- CdZn3Se2Te2 [Cm], (010) surface, 4.2 Å film: HISS IP 6.63 eV
- Cd₃BeS₂Te₂ (112̄0) surface [R3m, #160], d_slab = 8.4 Å: PBEsol CBM depth below vacuum 4.01 eV
- hexagonal NbB₂: LAK average DOS within approximately ±0.4 eV of the Fermi level 0.307 states/eV per atom
- In₆La₅Sr [Immm, #71]: PBEsol average DOS within approximately ±0.4 eV of the Fermi level 0.771 states/eV per atom
- In₂ScYN₄ [Cmmm, #65], neutral antisite scandium on the yttrium sublattice, 32-site supercell, all Δμ = 0 relative to the elemental phases: MACE-MPA-0 (machine-learned potential) defect formation energy -0.23 eV
- CuNaClI [P3m1, #156], neutral antisite chlorine on the iodine sublattice, 36-atom host supercell: GW (G0W0 from PBEsol) calculated maximum gap around the Fermi energy 2.659 eV, calculated E_gap (HOMO-LUMO) 2.659 eV
- AuSe₆Br₂ [P1̄, #2], iodine atom occupying a bromine lattice site, site fraction 1/6: rVV10 substitutional energy 0.09 eV
- Zr₂Sc₂O₇ (010) surface [C2/m, #12], d_slab = 4.4 Å: HSE06 calculated energy gap 5.08 eV
- Ga₃In₃SSe₅ [Cm, #8], 2D sheet, 1-layer slab: HISS (remark: doubtful) IP 6.62 eV
- Ga₂In₂BAs₅ [I4̄m2, #119]: PBEsol lowest zone-center optical phonon frequency (negative if imaginary) 42.67 cm-1
- AlIn₃Ag₄Sr₂ [P4̄m2, #115], neutral antisite aluminum on the silver sublattice (site 3 of 3), 30-site supercell, all Δμ = 0 relative to the elemental phases: SevenNet-l3i5 (machine-learned potential) defect formation energy 0.06 eV
- AgCo₂Ir [R3̄m, #166]: PBEsol (remark: without LO-TO splitting) top zone-centre optical mode 294 cm-1
- Hg₅Se₂Te₃ (100) surface [I4̄m2, #119], d_slab = 6.8 Å: HSE06 calculated minimum vertical band gap 1.159 eV
- In5Al3P3As5 [Pm], neutral As-on-P antisite (next to 3 Al and 1 In), 32-atom cell, from the pure elements: HSE06 defect formation energy 0.02 eV
- TiVO4 [Pmma], (100) surface, 3.8 Å film: HSE06 (remark: doubtful: the result may have an error that comes from the set-up or the analysis) largest local spin magnetic moment μ_spin 0.811 Bohr magnetons
- Ga₃FeSr₂ [P6₃/mmc, #194], nickel atom occupying an iron lattice site, site fraction 1/6: SevenNet-0 (machine-learned potential) (remark: not the ground state) substitutional energy -0.84 eV
- Pt₂LaSrP₂ [P6₃/mmc, #194], neutral antisite lanthanum on the platinum sublattice, 48-site supercell, all Δμ = 0 relative to the elemental phases: r2SCAN defect formation energy 2.54 eV
- CoI₂O₆ [P2₁, #4]: HSE12 calculated energy gap 4.67 eV; vs experiment: band gap 3.7 eV (powder, optical absorption edge)
- CuTi₅ (100) surface [Cmmm, #65], d_slab = 8.0 Å: r2SCAN average DOS within approximately ±0.2 eV of the Fermi level 1.404 states/eV per atom
- BiIn₂Sr (100) surface [Pmmn, #59], d_slab = 9.7 Å: LDA (remark: doubtful: it includes the strain energy of another functional's geometry) surface energy γ 0.53 J/m²
- Zn₅Cd₂Te₇ [P1, #1], aluminum atom occupying a zinc lattice site (site 2 of 5), site fraction 1/10: r2SCAN calculated maximum gap around the Fermi energy 1.444 eV, calculated E_gap (HOMO-LUMO) 0.000 eV
- Sr₂BaS₃ [P3̄m1, #164], neutral barium vacancy defect, 24-site supercell, all Δμ = 0 relative to the elemental phases: r2SCAN+D4 (remark: doubtful: it includes the strain energy of another functional's geometry) defect formation energy 8.07 eV
- AlMn₂B₂ [P4/mbm, #127], titanium atom occupying a manganese lattice site, site fraction 1/12: r2SCAN average DOS within approximately ±0.4 eV of the Fermi level 0.366 states/eV per atom, DOS spin polarization near EF 22.38 %, total spin magnetic moment of the cell 5.342 Bohr magnetons, largest local spin magnetic moment μ_spin 0.990 Bohr magnetons
- Al₅Cu₂Ag₃ [Cm, #8], neutral antisite silver on the aluminum sublattice (next to 5 Ag, 6 Al and 1 Cu), 30-atom host supercell: r2SCAN+SOC average DOS within approximately ±0.4 eV of the Fermi level 0.227 states/eV per atom